At the PBE level, half-Heusler YNiBi (F-43m) (remark: without LO-TO splitting) shows a highest phonon wavenumber at q = 0 (without LO–TO splitting) of 174 1/cm. In the lab, MgSiN2 (Pna21) shows a highest zone-centre phonon of 1026 cm⁻¹ (wurtzite-derived orthorhombic, powder, Raman). At the PBEsol level, orthorhombic magnesium silicon nitride (remark: without LO-TO splitting) shows a highest phonon wavenumber at q = 0 (without LO–TO splitting) of 946 1/cm. When unstrained ZnGeN2 (Pna21) is measured, the highest zone-centre phonon is 785.9 cm⁻¹ (single crystal, polarized micro-Raman). At the PET-OMAD-S+D3(BJ) (machine-learned potential) level, ZnGeN2 (zinc germanium nitride) (R3m, #160) (-1% uniaxial strain along [0001]) (remark: without LO-TO splitting) shows a highest phonon wavenumber at q = 0 (without LO–TO splitting) of 787 1/cm. At the PBEsol level, CaSrTi2O6 (Amm2, #38) (remark: without LO-TO splitting) shows a highest phonon wavenumber at q = 0 (without LO–TO splitting) of 777 1/cm. At the r2SCAN+rVV10 level, K5AgTe3 (P-62m, #189) (remark: without LO-TO splitting) shows a highest phonon wavenumber at q = 0 (without LO–TO splitting) of 149 1/cm. At the PBEsol level, PbSi2N4 (P21/m, #11) (remark: without LO-TO splitting) shows a highest phonon wavenumber at q = 0 (without LO–TO splitting) of 995 1/cm. At the PBE level, FePd (iron palladium) (R-3m, #166) (remark: without LO-TO splitting) shows a highest phonon wavenumber at q = 0 (without LO–TO splitting) of 230 1/cm. According to PW91, rock-salt lanthanum monoselenide (remark: without LO-TO splitting) has a highest phonon wavenumber at q = 0 (without LO–TO splitting) of 176 1/cm. In the lab, CdS (F-43m) shows a highest zone-centre phonon of 246 cm⁻¹ (film, 4.1 nm, 100 K, in situ resonant Raman). According to PBE, greenockite (cadmium sulfide) (-2.4% biaxial strain in the (0001) plane) (remark: without LO-TO splitting) has a highest phonon wavenumber at q = 0 (without LO–TO splitting) of 291 1/cm. At the r2SCAN level, YHg (Pm-3m) (+1% biaxial strain in the (001) plane) (remark: without LO-TO splitting) shows a highest phonon wavenumber at q = 0 (without LO–TO splitting) of 96 1/cm. At the PET-MAD-S 1.6 (machine-learned potential) level, Al3Ga4As7 (R3m, #160) (remark: without LO-TO splitting) shows a highest phonon wavenumber at q = 0 (without LO–TO splitting) of 382 1/cm. At the MACE-MPA-0 (machine-learned potential) level, MgPbO3 (Pm-3m) (remark: without LO-TO splitting) shows a highest phonon wavenumber at q = 0 (without LO–TO splitting) of 727 1/cm.